[DFT (PBEsol)] Fe(111) surface [Fm-3m], 15.7 Å film (remark: doubtful): workfunction = 5.28 eV; vs experiment: Fe (Im-3m): work function = 4.3 eV (single crystal, (111) face)
[LAK] CaMgC4 [Cm]: harmonic mean of the directional hole effective masses = 6.512 m0
[DFT (PBE)] InGa2Al3Te6, Cd substituting for Ga in a sheet, 1 in 6: lattice parameter along the a axis = 7.271 Å, z_max − z_min of the atomic positions = 5.179 Å, average nearest-neighbor distance at the 4-coordinate dopant site = 2.787 Å, change in the in-plane area per atom = 1.501 %
[PET-OMat-S (machine-learned potential)] NiPdMn2 [I4/mmm] (remark: not the ground state): Θ_D (elastic) = 323.4 K
[vdW-DF-C09] BaZnO2(10-10) surface [P3121], 6.8 Å film: conduction band minimum below the vacuum level = 1.59 eV
[DFT (PBEsol)] MgZn2O3 [P3m1]: theoretical largest eigenvalue gap in the neighborhood of the Fermi level = 1.176 eV, theoretical energy gap between occupied and unoccupied states = 1.176 eV; vs experiment: MgZn2O3 (alloy, P63mc): band gap = 3.99 eV (film, optical transmission)
[DFT (PBE)] Ge5Si2C(11-20) surface [P3m1], 9.4 Å film: valence band maximum below the vacuum level = 4.53 eV
[rev-vdW-DF2] CrPI [R3m], 2D slab, 4 layers: energy of cleavage = 0.44 J m-2